Calculations on CsMg2Pb2As3 (Pmmm) (on the lattice of CsMg2Cd2As3) with r2SCAN yield a density of states N(E) averaged over approximately E_F ± 0.2 eV of 0.142 states/eV per atom.
With rev-vdW-DF2, we obtain for SnHfS3Te (P3m1) a density of states N(E) averaged over approximately E_F ± 0.2 eV of 0.307 states/eV per atom.
With PBEsol, we obtain for a 2D slab of MoReSe4 (+1% uniaxial strain along a shortest lattice vector, other dimensions held) a density of states N(E) averaged over approximately E_F ± 0.2 eV of 0.455 states/eV per atom, a strain energy E_s of 0.943 meV/atom and a uniaxial stress as force per unit width (positive for tension) of 0.973 N/m.
With r2SCAN+rVV10, we obtain for ordered SnSe0.5Te0.5 (Pmn21) (on the lattice of Ge2SeTe) a density of states N(E) averaged over approximately E_F ± 0.2 eV of 0.050 states/eV per atom.
Calculations on YbNi2Ge2 (I4/mmm) with WC yield a density of states N(E) averaged over approximately E_F ± 0.2 eV of 1.515 states/eV per atom.
With LDA, we obtain for MnRuRhGe (F-43m) (-2% biaxial strain in the (001) plane) a density of states N(E) averaged over approximately E_F ± 0.2 eV of 0.597 states/eV per atom, an average band velocity magnitude at E_F of 2.234 10⁵ m/s, a spin polarization P close to the Fermi level of 85.23 %, a maximum spin magnetic moment on a single atom of 3.112 Bohr magnetons, a magnetocrystalline anisotropy K per atom (K > 0 for an easy axis) of 0.055 meV/atom and a volumetric magnetocrystalline anisotropy K_mc (positive for easy axis, negative for easy plane) of 0.692 MJ/m³.
With LDA, we obtain for A15 tantalum a density of states N(E) averaged over approximately E_F ± 0.2 eV of 1.095 states/eV per atom.
With PBEsol, we obtain for FeRu2Rh (I-4m2) (remark: not the ground state) a density of states N(E) averaged over approximately E_F ± 0.2 eV of 1.223 states/eV per atom, an average band velocity magnitude at E_F of 3.598 10⁵ m/s, a spin polarization P close to the Fermi level of 9.22 %, a maximum spin magnetic moment on a single atom of 2.112 Bohr magnetons, a magnetocrystalline anisotropy K per atom (K > 0 for an easy axis) of 0.033 meV/atom and a volumetric magnetocrystalline anisotropy K_mc (positive for easy axis, negative for easy plane) of 0.414 MJ/m³.
Calculations on Pd4Ag5 (C2/m) (+1.5% biaxial strain in the (001) plane) with LDA yield a density of states N(E) averaged over approximately E_F ± 0.2 eV of 0.376 states/eV per atom.
With LAK, we obtain for HfPdBi (P-62m) a density of states N(E) averaged over approximately E_F ± 0.2 eV of 0.745 states/eV per atom.
Calculations on Cr8Os (I4/mmm) with r2SCAN yield a density of states N(E) averaged over approximately E_F ± 0.2 eV of 0.864 states/eV per atom.
Calculations on CrFeH (Pmma) (+0.75% biaxial strain in the (100) plane) with r2SCAN yield a density of states N(E) averaged over approximately E_F ± 0.2 eV of 0.735 states/eV per atom, a strain energy E_s of 1.592 meV/atom and an average in-plane stress (σ_xx + σ_yy)/2 (tensile > 0) of 4.380 GPa.
Calculations on BaCuSi2 (Cmcm) with r2SCAN yield a density of states N(E) averaged over approximately E_F ± 0.2 eV of 0.416 states/eV per atom.
With HSE03, we obtain for Pd7Sn3 (C2/m) (+3% biaxial strain in the (001) plane) a density of states N(E) averaged over approximately E_F ± 0.2 eV of 0.329 states/eV per atom, a strain energy E_s of 15.46 meV/atom and an average in-plane stress (σ_xx + σ_yy)/2 (tensile > 0) of 4.467 GPa.
Calculations on LuPt5 (P6/mmm) with SCAN yield a density of states N(E) averaged over approximately E_F ± 0.2 eV of 0.682 states/eV per atom.
With SCAN, we obtain for AuAlTeSe (P4mm) a density of states N(E) averaged over approximately E_F ± 0.2 eV of 0.225 states/eV per atom.
Calculations on Cr2InC (P63/mmc) (on the lattice of V2InC) with r2SCAN yield a density of states N(E) averaged over approximately E_F ± 0.2 eV of 0.697 states/eV per atom, a spin polarization P close to the Fermi level of 40.03 % and a maximum spin magnetic moment on a single atom of 2.442 Bohr magnetons.
With MS0, we obtain for CdI2-type vanadium ditelluride (-3% biaxial strain in the (0001) plane) a density of states N(E) averaged over approximately E_F ± 0.2 eV of 0.411 states/eV per atom, an average band velocity magnitude at E_F of 3.403 10⁵ m/s, a spin polarization P close to the Fermi level of 52.02 % and a maximum spin magnetic moment on a single atom of 1.482 Bohr magnetons.
Calculations on Mg4Pt2PdAg (R-3m) with HSE06 yield a density of states N(E) averaged over approximately E_F ± 0.2 eV of 0.274 states/eV per atom.
With TASK, we obtain for CdPt5Pd2 (I4/mmm) (+5.4% shear strain between [001] and [100]) a density of states N(E) averaged over approximately E_F ± 0.2 eV of 1.031 states/eV per atom.
Calculations on Au3Cu7 (C2/m) (+2.4% uniaxial strain along [100], other dimensions held) with r2SCAN+SOC yield a density of states N(E) averaged over approximately E_F ± 0.2 eV of 0.282 states/eV per atom.
Calculations on Cu6Ge (R-3m) with LDA yield a density of states N(E) averaged over approximately E_F ± 0.2 eV of 0.288 states/eV per atom.
Calculations on Ir2Rh3Ag (P3m1) (+1.5% uniaxial strain along [0001], other dimensions held) with SCAN+rVV10 yield a density of states N(E) averaged over approximately E_F ± 0.2 eV of 1.113 states/eV per atom, a strain energy E_s of 3.558 meV/atom and an axial stress under uniaxial loading (tensile positive) of 5.812 GPa.
Calculations on Sr4AgCu3 (Pmm2) with vdW-DF-cx yield a density of states N(E) averaged over approximately E_F ± 0.2 eV of 0.541 states/eV per atom.
Calculations on MoRu2Ni (P4/mmm) (+0.8% uniaxial strain along [100]) with r2SCAN yield a density of states N(E) averaged over approximately E_F ± 0.2 eV of 0.617 states/eV per atom, an average band velocity magnitude at E_F of 4.882 10⁵ m/s, a strain energy E_s of 0.808 meV/atom and an axial stress under uniaxial loading (tensile positive) of 2.537 GPa.
With LDA, we obtain for NbWCoCu (Pmm2) a density of states N(E) averaged over approximately E_F ± 0.2 eV of 0.708 states/eV per atom and an average band velocity magnitude at E_F of 3.564 10⁵ m/s.
Calculations on AuCuZn2 (Pmmn) with r2SCAN yield a density of states N(E) averaged over approximately E_F ± 0.2 eV of 0.261 states/eV per atom.
Calculations on Ni3Co (P63/mmc) (-2.4% biaxial strain in the (0001) plane) with MS-B86bl (remark: doubtful: the cells may be in different spin or electronic states, so their differences needn't come from the stated change) yield a density of states N(E) averaged over approximately E_F ± 0.2 eV of 1.132 states/eV per atom, a spin polarization P close to the Fermi level of -73.81 % and a maximum spin magnetic moment on a single atom of 1.907 Bohr magnetons. In the lab, unstrained Ni3Co (Fm-3m) shows an ordered moment of 1.9 μB (for Co, neutron diffraction).
Calculations on potassium hexachlorotantalate(IV) (Fm-3m) (-0.5% biaxial strain in the (110) plane) with LDA yield a density of states N(E) averaged over approximately E_F ± 0.2 eV of 0.916 states/eV per atom.
With MS1, we obtain for NbV2As (Cmcm) a density of states N(E) averaged over approximately E_F ± 0.2 eV of 0.576 states/eV per atom.
Calculations on TaW4Cr4 (I4/mmm) with r2SCAN+rVV10 yield a density of states N(E) averaged over approximately E_F ± 0.2 eV of 0.492 states/eV per atom.
Calculations on fcc nickel (+1.5% biaxial strain in the (110) plane, other dimensions held) with LDA (VWN) yield a density of states N(E) averaged over approximately E_F ± 0.2 eV of 1.773 states/eV per atom, an average band velocity magnitude at E_F of 2.703 10⁵ m/s, a spin polarization P close to the Fermi level of -79.95 % and a maximum spin magnetic moment on a single atom of 0.623 Bohr magnetons. As measured, unstrained Ni (Fm-3m) has an ordered moment of 0.62 μB (for Ni, neutron scattering).